First-principles data

[r²SCANh] Mg₇Be₈GaS₁₆ [P2, no. 3]: computed band gap = 1.75 eV
[HSE] LiSr₅Ag₅Mn(AsO₄)₆ [P1, no. 1]: computed band gap = 2.58 eV
[HSE] Na₂AgAs [Cmcm, no. 63]: computed band gap = 1.25 eV
[HSE] Na18Ca2Mg20RhBi19 [P4]: computed band gap = 0.00 eV
[HSE] Sr₄Zn₄Ge₁₉ [I4̄3m, no. 217]: computed band gap = 0.35 eV
[HSE06+D3] Cs₂AsSe₂ [C2/m, no. 12]: computed band gap = 2.28 eV
[HSE] Sn₂OF₂ [C2/m, no. 12]: computed band gap = 3.13 eV
[r²SCAN+rVV10] Ba₃Zr₂S₇ [C2/m, no. 12]: computed band gap = 1.30 eV [observed: Ba3Zr2S7 (P42/mnm): band gap 1.28 eV (single crystal, 295 K, photoluminescence peak)]